First-principles data

Q: What does BLYP give for tetragonal Au6TaNbS8 (No. 115)?
A: The volume is 30 Å³/atom.

Task: estimate the PBEsol+D3 result for monoclinic SOBr2 (No. 11) (remark: doubtful: it relaxed to a cell whose proportions differ from the given one's by over 8%).
Answer: volume 24 Å³/atom

Q: What does DFT-LDA give for W4Rh (I4/m)?
A: The density of states within about 0.2 eV of the Fermi level is 1.042 states/eV per atom.

Task: estimate the HSE06 hybrid DFT result for MgO (+1% axial strain in the [111] direction).
Answer: theoretical band gap 6.5 eV
Experiment gives unstrained MgO (Fm-3m) a band gap of 7.8 eV.

Task: estimate the r²SCAN+rVV10 result for Ti2Ru3In (P4/mmm).
Answer: volume 15 Å³/atom

Task: estimate the DFT (PBEsol) result for tetragonal MgSeO4 (No. 82) (+1.5% equibiaxial strain in (001)).
Answer: lowest optical phonon at the zone centre (negative if imaginary) 93.65 cm⁻¹, mean electronic relative permittivity 2.190, long-wavelength refractive index (mean over directions) 1.480 and birefringence (extraordinary less ordinary index) 0.001

Q: What does LAK give for cubic PtAg (No. 221)?
A: The volume is 18 Å³/atom.

Task: estimate the DFT (PBEsol) result for SrAgCuZn (R3m) (remark: doubtful).
Answer: Drude plasma energy (along c) 3.786 eV and resistivity times mean free path, ρλ (along c) 23.00 10⁻¹⁶ Ω m²

Task: estimate the r2SCAN meta-GGA result for tetragonal Sr2Zn (No. 140).
Answer: resistivity from phonons at 300 K (in the basal plane) 43.77 μΩ cm, resistivity from phonons at 300 K (along c) 60.35 μΩ cm, electron-phonon coupling constant λ 0.448 and electrons' mean free path at 300 K 5.026 nm

Q: What does HSE06 hybrid DFT give for tetragonal CsCuGe2 (No. 131)?
A: The volume is 53 Å³/atom.

Q: What does DFT (PBEsol) give for tetragonal SnTe (No. 131) (in the PtTe lattice) (remark: doubtful)?
A: The density of states within about 0.2 eV of the Fermi level is 0.465 states/eV per atom.

Task: estimate the r2SCAN meta-GGA result for SrCaF4 (I41/amd).
Answer: formation energy -4.2 eV/atom